{"compound": "TlCl", "space_group": "Fm-3m", "method": "PBE", "volume [Å³ per atom]": 35, "observed": "TlCl (Pm-3m): volume 29.68 Å³/atom (diffraction)"}
{"compound": "hexagonal MoP", "method": "r2SCAN", "density of states within about 0.2 eV of the Fermi level [states/eV per atom]": 0.378, "mean Fermi velocity [10⁵ m/s]": 6.363}
{"compound": "rhombohedral Ba2BiTaO6", "system": "-2% biaxial strain in the (0001) plane", "method": "PBE", "lattice constant a [Å]": 6.031, "lattice constant c [Å]": 15.20, "density [g/cm³]": 7.914, "mean distance to the nearest neighbour [Å]": 2.181, "shortest distance from Ba to its first shell of neighbours [Å]": 2.720, "longest distance from Ba to its first shell of neighbours [Å]": 2.720}
{"compound": "VNbO4", "space_group": "Cmmm", "system": "+2% biaxial strain in the (010) plane", "method": "PBE", "magnetic moment [μB per atom]": 0.3}